Computed values

| compound | space group | case | theory | remark | result | expt. |
|---|---|---|---|---|---|---|
| OF2 | Pnma | at 4 GPa | rev-vdW-DF2 | - | theoretical minimum direct energy gap 2.040 eV | - |
| CoPt4Fe3 | I4/mmm | - | rev-vdW-DF2 | not the ground state; doubtful: it includes the strain energy of another functional's geometry | formation energy from the elements -0.07 eV per atom | - |
| Hf<sub>2</sub>CoCu<sub>3</sub>Al<sub>2</sub> | P3m1 | - | r2SCAN | - | unit-cell edge length a 4.132 Å; unit-cell parameter c 7.977 Å; density ρ 9.300 g cm⁻³; average nearest-neighbor distance 2.509 Å; shortest Cu nearest-neighbour distance 2.476 Å; longest Cu bond length in the first coordination shell 2.769 Å | - |
| TiCu<sub>7</sub> | P-6m2 | - | r2SCAN | - | average DOS within approximately ±0.2 eV of the Fermi level 0.495 states/eV per atom | - |
| C<sub>4</sub>H<sub>7</sub>I<sub>2</sub>NTe<sub>2</sub> | Cc | - | HSE06 | doubtful | directionally averaged hole effective mass (harmonic mean) 3.451 m0 | - |
| rock-salt cadmium(II) sulfide | - | at 7.5 GPa | PBEsol | - | mean atomic volume 18.3 Å³/atom | CdS (F-43m) at ambient pressure: volume = 24.81 Å³/atom (diffraction) |
| CdSiH<sub>6</sub> | R-3 | - | PET-MAD-S 1.6 (machine-learned potential) | - | formation energy from the elements 0.19 eV per atom | - |
| Zr<sub>3</sub>Ti<sub>2</sub>VPd<sub>2</sub> | C2 | - | HSE06 | - | theoretical bandgap 0.00 eV | - |
| Te<sub>4</sub>As<sub>3</sub>PSe<sub>2</sub> | Cm | - | r2SCAN+D3(BJ) | - | electron effective mass m* 0.11 m0 | - |
| CdAl<sub>7</sub> | Fm-3m | - | MACE-MPA-0 (machine-learned potential) | - | speed of sound (longitudinal, polycrystalline) 5.551 km s⁻¹; polycrystalline shear wave velocity 2.558 km s⁻¹; θ<sub>D</sub>^el 331.2 K | - |
| TaMnNi2 | P4/mmm | - | MS1 | doubtful: it includes the strain energy of another functional's geometry | formation energy from the elements -0.23 eV per atom | - |
| CoPSiO | Pmc2<sub>1</sub> | - | PBEsol | - | density ρ 3.877 g cm⁻³; average nearest-neighbor distance 1.929 Å; unit-cell edge length a 3.497 Å; unit-cell parameter b 7.993 Å; unit-cell parameter c 4.107 Å; avg. NN distance at the Co site (5 neighbors) 2.301 Å | - |
| TaHf<sub>2</sub>C<sub>2</sub> | R-3m | - | PBEsol | - | formation energy from the elements -0.78 eV per atom | - |
| LiSr<sub>2</sub>CuO<sub>4</sub> | P4/mmm | cell parameters taken from LiSr<sub>2</sub>AgO<sub>4</sub> | SevenNet-l3i5 (machine-learned potential) | - | polycrystalline shear modulus in the Voigt-Reuss-Hill approximation 41.29 GPa; VRH-averaged elastic modulus E 102.2 GPa; elastic stiffness coefficient c<sub>11</sub> 195.5 GPa; elastic stiffness coefficient c<sub>12</sub> 11.86 GPa; elastic stiffness coefficient c<sub>13</sub> 10.57 GPa; elastic stiffness coefficient c<sub>33</sub> 135.7 GPa | - |
| CoPtNiGa | P4/nmm | - | MACE-MPA-0 (machine-learned potential) | - | mean atomic volume 13.0 Å³/atom | - |
| Cu<sub>6</sub>MgGe | Cmmm | Cmmm configuration | HSE06 | doubtful: it includes the strain energy of another functional's geometry | formation energy from the elements -0.04 eV per atom | - |
| CrMoAs<sub>2</sub> | Pmc2<sub>1</sub> | at 8 GPa | CHGNet 0.3.0 (machine-learned potential) | - | mean atomic volume 14.8 Å³/atom | - |
| 1T-titanium(IV) sulfide | P-3m1 | - | GFN1-xTB (tight binding) | doubtful: it relaxed to a cell whose proportions differ from the given one's by over 8% | average DOS within approximately ±0.2 eV of the Fermi level 1.671 states/eV per atom; Fermi velocity averaged over the Fermi surface 0.515 10⁵ m/s; polycrystalline shear modulus in the Voigt-Reuss-Hill approximation 15.46 GPa; VRH-averaged elastic modulus E 41.84 GPa; relative energy E<sub>rel</sub> (reference: C2/m structure) 16.79 meV atom⁻¹; isotropic Poisson ratio (VRH) 0.353 | - |
| Zr4Ti2WBi | Amm2 | - | MACE-MPA-0 (machine-learned potential) | - | lowest optical phonon frequency at Γ (imaginary shown as negative) 49.94 cm^-1 | - |
| Li<sub>2</sub>AgAsI<sub>6</sub> | R-3 | at 6 GPa | r2SCAN | - | mean atomic volume 26.9 Å³/atom | - |
| Mg<sub>2</sub>Sc<sub>2</sub>Pt<sub>3</sub> | R-3m | - | LAK | doubtful: it includes the strain energy of another functional's geometry | formation energy from the elements -1.07 eV per atom | - |
| Co<sub>4</sub>Ni | Immm | biaxial ε<sub>∥</sub> = +1.6%, (100) plane | BEEF-vdW | - | magnetic moment 1.47 μB per atom | - |
| Ga<sub>4</sub>PBi<sub>3</sub> | R3m | cell parameters taken from Ga<sub>4</sub>AsBi<sub>3</sub> | r2SCAN | - | average nearest-neighbor distance 2.616 Å; avg. NN distance at the P site (4 neighbors) 2.544 Å | - |
| Ba<sub>3</sub>In<sub>2</sub>O<sub>6</sub> | I4/mmm | biaxial ε<sub>∥</sub> = -0.8%, (001) plane | r2SCAN | - | unit-cell edge length a 4.173 Å; unit-cell parameter c 21.79 Å; density ρ 6.456 g cm⁻³; average nearest-neighbor distance 2.253 Å; shortest O nearest-neighbour distance 2.091 Å; longest O bond length in the first coordination shell 2.127 Å | unstrained Ba3In2O6 (I4/mmm): a = 4.187, c = 21.704 Å (diffraction) |
| ReCoGe | P-62m | - | PBEsol | - | formation energy from the elements 0.04 eV per atom | - |
| methyl cyanide (C<sub>2</sub>H<sub>3</sub>N) | P2<sub>1</sub>/c | at 6 GPa | HSE06+D3(BJ) | - | lowest optical phonon frequency at Γ (imaginary shown as negative) 99.26 cm^-1 | - |
| 3R-ScCuO<sub>2</sub> | - | biaxial ε<sub>∥</sub> = +1.5%, (0001) plane | AM05 | doubtful | directionally averaged hole effective mass (harmonic mean) 0.979 m0 | - |
| ZnMoF<sub>6</sub> | I4/mmm | - | TASK | - | magnetic moment 0.25 μB per atom | - |
| lithia (Li<sub>2</sub>O) | Pnma | biaxial ε<sub>∥</sub> = +3%, (100) plane | r2SCAN | - | mean atomic volume 7.9 Å³/atom | unstrained Li2O (Fm-3m): volume = 8.19 Å³/atom (diffraction) |
| Cd<sub>3</sub>PbTe<sub>4</sub> | Pm-3m | cell parameters taken from Hg<sub>3</sub>PbTe<sub>4</sub> | vdW-DF2 | - | average DOS within approximately ±0.2 eV of the Fermi level 0.545 states/eV per atom | - |
| TaTi<sub>3</sub>C<sub>2</sub>Si<sub>2</sub> | Pmm2 | - | r2SCAN | - | mean atomic volume 13.8 Å³/atom | - |
| NbCrTi<sub>4</sub>Si<sub>2</sub>C<sub>8</sub> | Pm | - | HSEsol | - | average DOS within approximately ±0.4 eV of the Fermi level 0.102 states/eV per atom; electron spin polarization in an energy window around E<sub>F</sub> 59.25 %; largest on-site spin moment 2.167 μ_B | - |